First-principles data

formula; space group; case; theory; remark; result; measured
Hf2Ru6B; Fm-3m; -; DFT (PBEsol); -; "Poisson's ratio from the Hill-averaged bulk and shear moduli 0.322; polycrystalline longitudinal sound velocity 5.629 km/s; transverse elastic wave velocity in the polycrystal 2.883 km/s; θ_D^el 398.8 K"; -
BiInS3; Cmc2_1; -; rVV10; -; mean atomic volume 25.9 Å³/atom; -
ZrRuGa; P-62m; -; DFT (PBEsol); -; electrical resistivity at 300 K 70.9 μΩ-cm; -
scheelite-type LuVO4; I41/a; +4.5% shear strain between [100] and [001]; r²SCAN+rVV10+SOC; -; calculated smallest direct gap 2.916 eV; unstrained LuVO4 (I41/amd): band gap 3.76 eV (optical absorption)
CdMg2Te2Se; Cmc2_1; -; mTASK; -; m_e* 0.32 m0; -
Cu2AgPt; Cmmm; -; EAM (force field); doubtful: it relaxed to a cell whose proportions differ from the given one's by over 8%; frequency of the lowest Γ-point optical mode (negative values denote imaginary frequencies) 29.54 cm⁻¹; -
YTeH; C2/m; -; r²SCAN+rVV10; -; frequency of the lowest Γ-point optical mode (negative values denote imaginary frequencies) -117.7 cm⁻¹; -
GaKBr3; C2/m; -; r2SCAN meta-GGA; -; mean atomic volume 35.3 Å³/atom; -
CsNdO2; R-3m; at 4 GPa; DFT (PBEsol); -; net magnetic moment μ 0.75 μB per atom; -
Ag2MgCa3; P4/mmm; -; PET-MAD-S 1.6 (machine-learned potential); -; "Hill shear modulus 16.62 GPa; E_Hill 43.11 GPa; elastic constant C11 53.20 GPa; elastic constant C12 24.98 GPa; elastic constant C13 29.15 GPa; elastic constant C33 45.78 GPa"; -
ZrVAl2; I4/mmm; -; HSE06 hybrid DFT; without LO-TO splitting; ω_max(Γ) 317 cm⁻¹; -
GaSc3O; Pmmm; -; r2SCAN meta-GGA; -; "density of states N(E) averaged over approximately E_F ± 0.2 eV 0.497 states/eV per atom; Drude ħω_p (rms average over x, y and z) 3.332 eV; product of resistivity and electron mean free path, averaged over directions 18.05 10⁻¹⁶ Ω m²; structural energy difference relative to the Pm-3m form 94.05 meV atom⁻¹"; -
ScHgRbF6; P312; -; DFT (PBEsol); -; mean atomic volume 19.2 Å³/atom; -
ordered Zn0.75Cd0.25SbP; P1; -; MACE-MPA-0 (machine-learned potential); -; E_f 0.02 eV/atom; -
ordered Ag2AuTa0.5Nb0.5S4; P-4m2; -2% biaxial strain parallel to (001); SevenNet-0+D3(BJ) (machine-learned potential); -; frequency of the lowest Γ-point optical mode (negative values denote imaginary frequencies) -42.38 cm⁻¹; -
ordered Sn0.4Ge0.6; R3m; -; BEEF-vdW; -; E_f 0.04 eV/atom; -